First-principles data

DFT-PBE gives Co₂Cu₂InAl (#187) a volume of 13.5 Å³/atom.

DFT-r2SCAN predicts that cubic perovskite calcium titanium oxide has a calculated smallest direct gap of 2.918 eV. Measurements on CaTiO3 (orthorhombic perovskite, Pnma) find a smallest direct gap of 3.5 eV (Gamma-Gamma, approximate).

PBE0@PBE predicts that Cs₂TaNbO₆ (#225) has a calculated band gap of 3.94 eV.

DFT-PBEsol gives Mn₂SeTe (#187) ([0001] axis strained uniaxially by -1.2%) a mean Fermi velocity of 3.234 10⁵ m/s, a largest spin moment on one atom of 3.652 μB, an energy relative to the unstrained cell of 0.855 meV/atom and a uniaxial stress, positive in tension of -0.892 GPa.

rev-vdW-DF2 gives BN (P-6m2) an elastic constant C33 of 36.49 GPa and an elastic constant C44 of 6.21 GPa.

MACE-MPA-0+D3(BJ) (machine-learned potential) gives rhombohedral silver tantalate (#161) a volume of 12.3 Å³/atom. When it is measured, the volume is 12.10 Å³/atom (diffraction).

MACE-MPA-0 (machine-learned potential) gives CuAl₅ (#38) a lowest optical phonon at the zone centre (negative if imaginary) of 53.78 cm⁻¹.

DFT-PBE predicts that SmMn₄Ni₆Ga₂ (#129) has a volume of 13.8 Å³/atom.

vdW-DF gives lithium metathioborate (#160) a volume of 16.1 Å³/atom.

PET-OMat-S (machine-learned potential) gives Mg2C (Fm-3m) a volume of 13.6 Å³/atom.

WC predicts that ZrNbN₂ (#141) has a density of states at the Fermi level of 0.426 states/eV per atom.

PET-OMat-S (machine-learned potential) gives Si₂CGe (#160) ([112̄0] axis strained uniaxially by +1.5%) an energy relative to the unstrained cell of 1.223 meV/atom and a uniaxial stress, positive in tension of 1.687 GPa.

rSCAN predicts that MnFeCo₂Ni₄ (#25) has a magnetic moment of 1.58 μB/atom.

DFT-PBEsol predicts that HfGe₄SiN₈ (#12) ([001] axis strained uniaxially by -0.75%) has a lattice constant a of 10.23 Å, a lattice constant b of 5.875 Å, a lattice constant c of 5.866 Å, a density of 7.008 g/cm³, a mean distance to the nearest neighbour of 1.925 Å and a shortest distance from N to its first shell of neighbours of 1.860 Å.

PET-MAD-S 1.6+D3(BJ) (machine-learned potential) predicts that Ga₄PBi₂Sb (#121) (under 1.5 GPa pressure) has a volume of 26.7 Å³/atom.

DFT (LDA) gives Mg6CdZnS8 (Cmmm) a lowest optical phonon at the zone centre (negative if imaginary) of 64.15 cm⁻¹.

PBE+D3 gives tetragonal barium peroxide (#139) a lowest optical phonon at the zone centre (negative if imaginary) of 149.0 cm⁻¹.

DFT-HSE06 gives AlB₂N₂P (#8) a calculated band gap of 2.26 eV.

DFT-PBE predicts that high quartz (silicon dioxide) (+4.5% biaxial strain parallel to (0001)) has a strain normal to the (0001) plane of -5.588 %.

SevenNet-l3i5 (machine-learned potential) predicts that Zr₄Al₂CN (#164) has a formation energy of -0.90 eV/atom.

EAM (force field) gives B2 CoFe (remark: doubtful: the cells may differ in a second way, such as a distortion that only some of them made, so their differences needn't come from the stated change) an energy relative to the R-3m order of -30.49 meV/atom.

DFT-r2SCAN predicts that cubic V₄GaS₈ has a volume of 17.6 Å³/atom. In the lab, V4GaS8 (F-43m) shows a volume of 17.34 Å³/atom (diffraction).

DFT-r2SCAN predicts that rock-salt yttrium monotelluride (#225) (remark: without LO-TO splitting) has a highest zone-center phonon of 169 cm-1.

PET-OMat-S+D3(BJ) (machine-learned potential) predicts that Bi3SbTe6 (R3m) (+1% biaxial strain in the (001) plane, other dimensions held) has an energy relative to the unstrained cell of 1.794 meV/atom and a mean in-plane stress, positive in tension of 0.840 GPa.